Calculations on C<sub>4</sub>H<sub>7</sub>I<sub>2</sub>NS<sub>2</sub> (Cc) with DSH+SOC yield a computed minimum direct band gap of 4.115 eV.
With r²SCAN, we obtain for ZrTi6Sn4 (R-3m) (-2% biaxial strain in the (0001) plane) a lattice constant a of 5.591 Å, a c of 22.77 Å, a volumetric mass density of 6.894 g/cm3, a mean NN distance of 2.794 Å, a shortest Ti nearest-neighbour distance of 2.738 Å and a maximum first-shell bond length around titanium of 3.200 Å.
With HSE12s, we obtain for Ni<sub>2</sub>Mn (P2<sub>1</sub>/m) (under uniaxial strain of -1.5% in the [100] direction) (remark: doubtful: the cells may be in different spin or electronic states, so their differences needn't come from the stated change) a total magnetic moment per atom of 0.45 Bohr magnetons per atom.
Calculations on NiGe (C2/m) (+1% equibiaxial strain in (001)) with BEEF-vdW yield a near-Fermi-level density of states (DOS, window half-width ≈ 0.2 eV) of 0.399 states/eV per atom.
Calculations on RuPt2CoGe2 (P-6m2) with LDA yield a near-Fermi-level density of states (DOS, window half-width ≈ 0.2 eV) of 0.787 states/eV per atom.
Calculations on GaZn<sub>3</sub>Sr (I4mm) with LDA (remark: doubtful: it includes the strain energy of another functional's geometry) yield a heat of formation of -0.29 eV per atom.
With r²SCAN+D3(BJ), we obtain for C<sub>4</sub>H<sub>11</sub>NO<sub>2</sub> (P2<sub>1</sub>/c) (under 1.5 GPa) a V/N of 6.9 Å^3/atom. Experiment gives C4H11NO2 (P21/c) at ambient pressure a volume of 7.95 Å³/atom (200 K, diffraction).
With rVV10, we obtain for Al<sub>4</sub>AuCo<sub>3</sub> (P3m1) a computed energy gap of 0.00 eV.